Calculated properties

formula  symmetry  system  theory  remark  result  experiment
Cu2Cd2Ca3As4  #164  biaxially strained by -2.25% in the (11-20) plane  PET-MAD-S 1.6+D3(BJ) (machine-learned potential)  without LO-TO splitting  maximum zone-center phonon frequency (no LO-TO splitting) 247 cm-1  -
RhHfP  #216  -  LDA  doubtful  ε(0) 20.6  -
MgTiO3  Cmcm  -  r2SCAN  -  CBM effective mass 1.21 m_e  -
K3Cu3P2  R-3m  at 2 GPa  HSE06  -  average volume per atom 22.4 Å³ per atom  K3Cu3P2 (R-3m) at ambient pressure: volume 23.53 Å³/atom (diffraction)
IrRuMoO6  #156  -  LDA  doubtful: it includes the strain energy of another functional's geometry  formation enthalpy -1.44 eV/atom  -
HgO  #87  -  PET-OMAD-S (machine-learned potential)  doubtful: it relaxed to a cell whose proportions differ from the given one's by over 8%  average volume per atom 19.8 Å³ per atom  HgO (Imm2): volume 16.13 Å³/atom (diffraction)
CrV7  #139  -  HSE06  -  mean density of states in a window of roughly ±0.2 eV centred on EF 1.177 states/eV per atom  -
Al5InAs6  #21  -  r²SCAN+SOC  -  average volume per atom 23.7 Å³ per atom  -
MgBeC4  Cmmm  -  LDA  -  highest Gamma-point phonon wavenumber of the calculated cell 1992 cm-1  -
W3MoN4  Pm  -  r2SCAN  -  calculated energy band gap 0.00 eV  -
AlTa3B8  #191  -  LDA  -  average volume per atom 8.8 Å³ per atom  -
NaGeAs  #186  -  r²SCANh  -  calculated direct band gap 1.400 eV  -